Calculated properties

| compound | space group | case | functional | remark | result | observed |
|---|---|---|---|---|---|---|
| Zr2SSe3 | P3m1 | - | rev-vdW-DF2 | - | formation energy -1.50 eV per atom | - |
| beta-YPS | - | - | hybrid DFT (HSE06) | - | calculated smallest direct gap 6.532 eV | - |
| Ru2CuAl6 | C2/m | at 5 GPa | DFT (PBE) | - | longest distance from Ru to its first shell of neighbours 3.191 Å; change in volume -3.272 % | - |
| Ta5Pt3Si8 | Pm | - | rev-vdW-DF2 | - | volume 15.3 Å³ per atom | - |
| InGaNAs | P3m1 | +2% uniaxial strain along [0001] | PBE+D3(BJ) | - | volume 19.5 Å³ per atom | - |
| ScInN2 | R-3m | -2% biaxial strain in the (10-10) plane | DFT (PBE) | without LO-TO splitting | highest zone-center phonon frequency 587 cm⁻¹ | - |
| wurtzite CdS | P63mc | - | DFT (PBEsol) | without LO-TO splitting | highest zone-center phonon frequency 298 cm⁻¹ | CdS (F-43m): highest zone-centre phonon = 246 cm⁻¹ (film, 4.1 nm, 100 K, in situ resonant Raman) |
| plumbous oxide | - | nanosheet | PBE0 | - | calculated smallest direct gap 4.096 eV | - |
| CuPt-ordered Ga2PAs | - | on the lattice of Al2PAs | PBE+D3(BJ) | - | calculated band gap 1.02 eV | unstrained Ga2PAs (alloy, F-43m): band gap = 2.0 eV (300 K) |
| HfZrSnS6 | - | nanosheet, -1.2% biaxial strain in its plane | DFT (PBEsol) | - | electron affinity 5.89 eV | - |
| tetragonal perovskite barium metatitanate | - | - | GW (G0W0 from LDA) | - | calculated smallest direct gap 3.819 eV | smallest direct gap = 3.05 eV (298 K, optical absorption) |
| CuNiAl | Pmmm | - | PET-OMat-S (machine-learned potential) | - | bulk modulus 114 GPa | - |
| MgGeN2 | R3m | - | HSEsol | - | calculated smallest direct gap 1.161 eV | MgGeN2 (Pna21): band gap = 4.28 eV (film, optical transmittance) |
| CsY2CAs | P4mm | - | DFT (PBEsol) | doubtful | hole mass (harmonic mean over directions) 0.632 m_e | - |
| PbZr3O4F6 | Fm-3m | at 12 GPa | PET-OMAD-S (machine-learned potential) | - | volume 10.8 Å³ per atom | - |
| MnFe2Ni9 | Cmmm | - | PET-OMat-S (machine-learned potential) | - | volume 11.1 Å³ per atom | - |
| Sr3MnAlO6 | C2/c | - | PBE+U | - | volume 13.9 Å³ per atom | - |
| Al4AsPSe3 | P-6m2 | - | DFT (PBE) | - | formation energy -0.27 eV per atom | - |
| YGaN2 | R-3m | - | DFT (PBEsol) | - | calculated smallest direct gap 1.918 eV | - |
| filled skutterudite TbFe4P12 | - | - | DFT (PBE) | - | lattice constant a 7.782 Å | a = 7.793 Å (powder XRD) |
| tetragonal PbTiO3 | P4mm | +1.6% biaxial strain in the (001) plane | DFT (PBEsol) | - | volume 12.5 Å³ per atom | unstrained PbTiO3 (P4mm): volume = 12.68 Å³/atom (298 K, diffraction) |
| AlB2-type magnesium diboride | P6/mmm | - | MS2 | - | volume 9.5 Å³ per atom | volume = 9.68 Å³/atom (diffraction) |
| Mn2HgS3 | Imm2 | spins alternating (001) planes | DFT-LDA | doubtful: it includes the strain energy of another functional's geometry | energy relative to the ferromagnetic start -279.6 meV per Mn atom | - |
| K2Zn6O7 | P4_2/mnm | -2.4% biaxial strain in the (001) plane, other dimensions held | DFT (r2SCAN) | - | mean electron effective mass 0.29 electron masses | - |
| In3Al4P3As4 | R3m | -0.8% biaxial strain in the (0001) plane | DFT (PBEsol) | - | lattice constant a 4.041 Å; lattice constant c 70.35 Å; density 4.230 g/cm³; mean distance to the nearest neighbour 2.473 Å; shortest distance from In to its first shell of neighbours 2.508 Å; longest distance from In to its first shell of neighbours 2.557 Å | - |
| GaInN2 | P3m1 | - | GFN1-xTB (tight binding) | - | volume 15.0 Å³ per atom | - |
| Li2CoTiO4 | P-1 | - | DFT (PBE) | - | net magnetic moment 0.38 μB per atom | - |
| AgHgPS3 | Cc | - | PET-OMAD-S (machine-learned potential) | - | lowest optical phonon at the zone centre (negative if imaginary) 32.22 cm⁻¹ | - |
| sinoite (disilicon dinitride oxide) | - | +3% biaxial strain in the (001) plane | DFT-LDA | - | energy relative to the unstrained cell 24.00 meV/atom; mean in-plane stress, positive in tension 10.94 GPa | - |
| Li2SrTa2O7 | I4/mmm | -1.5% uniaxial strain along [001] | HSE06@PBE | - | calculated smallest direct gap 4.438 eV | Li2SrTa2O7 (Cmcm): optical gap = 3.9 eV (roughly, at an unstated temperature, by diffuse reflectance, on a powder) |
| Ga4ScAlN6 | Cm | -1.2% uniaxial strain along [001] | DFT (r2SCAN) | - | calculated smallest direct gap 2.896 eV | - |
| GaAlAsSb | R3m | - | PET-MAD-S 1.6+D3(BJ) (machine-learned potential) | - | shear modulus (Hill average) 33.86 GPa; Young's modulus (Hill average) 85.66 GPa; elastic constant C11 111.2 GPa; elastic constant C12 38.35 GPa; elastic constant C13 30.66 GPa; elastic constant C33 124.3 GPa | - |